With r2SCAN meta-GGA, we obtain for V₄Mn₃Ru in Pmmm a ΔEf of -0.19 eV/atom.

With r2SCAN meta-GGA, we obtain for Al2Ga2N2PAs in Cm a ΔEf of -0.55 eV/atom.

With r2SCAN-L, we obtain for MnCu₂Ga in Fm3̄m (initial space group I4/mmm) a ΔEf of -0.08 eV/atom.

With LAK, we obtain for Cs₃SnSb₃ in Cm (remark: doubtful: it includes the strain energy of another functional's geometry) a ΔEf of -0.48 eV/atom.

Calculations on IrNi₅CuAu in Immm with MACE-MPA-0 (machine-learned potential) yield a ΔEf of 0.10 eV/atom.

Calculations on Bi₃RuTi₂O₉ in P3̄m1 with r2SCAN meta-GGA yield a ΔEf of -1.76 eV/atom.

Calculations on TaRhCo₂ in P4/mmm with PET-OMat-S (machine-learned potential) yield a ΔEf of -0.34 eV/atom.

Calculations on CuGaBr₄ in I4̄ with LAK (remark: doubtful: it includes the strain energy of another functional's geometry) yield a ΔEf of -1.00 eV/atom.

With DFT (PBEsol), we obtain for Ba₄Li₈SnBiAs₆ in I4̄2m a ΔEf of -0.79 eV/atom.

Calculations on FeRu2Co2Pt4 in Cm with BEEF-vdW (remark: doubtful: it includes the strain energy of another functional's geometry) yield a ΔEf of 0.03 eV/atom.

With DFT (PBEsol), we obtain for YZrSbO₆ in P3̄1c a ΔEf of -2.74 eV/atom.

Calculations on In6GaAs7 in R3 with MACE-MPA-0 (machine-learned potential) yield a ΔEf of -0.26 eV/atom.

With RPA@r2SCAN, we obtain for BaRh₃Sn₂ in P6/mmm a ΔEf of -0.59 eV/atom.

Calculations on M-yttrium tantalate in C2/c with r2SCAN meta-GGA (remark: doubtful: it includes the strain energy of another functional's geometry) yield a ΔEf of -3.60 eV/atom. Measurements on it find a formation enthalpy of -2067 kJ/mol (powder, 298 K, oxide melt solution calorimetry).

With r2SCAN meta-GGA, we obtain for InMnVF₆ in P3̄1c a ΔEf of -2.78 eV/atom.

Calculations on Cr₃Cu₇ in C2/m with r2SCAN meta-GGA (remark: not the ground state) yield a ΔEf of 0.28 eV/atom.

Calculations on TaPt in Pmma with DFT (PBEsol) yield a ΔEf of -0.65 eV/atom.

Calculations on Sc₂TeS in R3̄m with PET-OMat-S (machine-learned potential) yield a ΔEf of -1.51 eV/atom.

With DFT (PBEsol), we obtain for Pt₂Si₃ in P4̄c2 a ΔEf of -0.28 eV/atom.

With r2SCAN meta-GGA, we obtain for LiAg₂F₄ in Fd3̄m a ΔEf of -1.71 eV/atom.

With DFT (PBEsol), we obtain for SnSi5N8 in F-43m a ΔEf of -0.91 eV/atom.

With DFT-LDA, we obtain for LiAu₂Al in Fm3̄m a ΔEf of -0.60 eV/atom.

With DFT (PBEsol), we obtain for Lu3NbO7 in Pnma a ΔEf of -3.35 eV/atom.

Calculations on Cs₂SnBrCl₃I₂ in Amm2 with HSE06 hybrid DFT yield a ΔEf of -1.40 eV/atom.

Calculations on In₈B₂AsPSb₈ in C222 with r2SCAN meta-GGA yield a ΔEf of 0.00 eV/atom.

Calculations on Y₄BiSbS₄ in P4/mmm with MACE-MPA-0 (machine-learned potential) yield a ΔEf of -1.31 eV/atom.

With mBEEF, we obtain for Mo3B2 in P4/mbm a ΔEf of -0.32 eV/atom.

Calculations on Zr₄RhCo₃ in P4/mmm with DFT (PBEsol) yield a ΔEf of -0.42 eV/atom.

With MACE-MPA-0 (machine-learned potential), we obtain for ScHf3C2S2 in P3m1 a ΔEf of -1.39 eV/atom.

Calculations on K₂O (potassium oxide) in P4₂/mnm with SevenNet-l3i5 (machine-learned potential) yield a ΔEf of -1.02 eV/atom. In experiments on K2O (Fm-3m), the formation enthalpy is -361.5 kJ/mol (298 K).

With SCAN+rVV10, we obtain for PdSe₂Br₆ in P1̄ a ΔEf of -0.44 eV/atom.

Calculations on HgZn₆S₇ in R3m with r2SCAN meta-GGA yield a ΔEf of -0.85 eV/atom.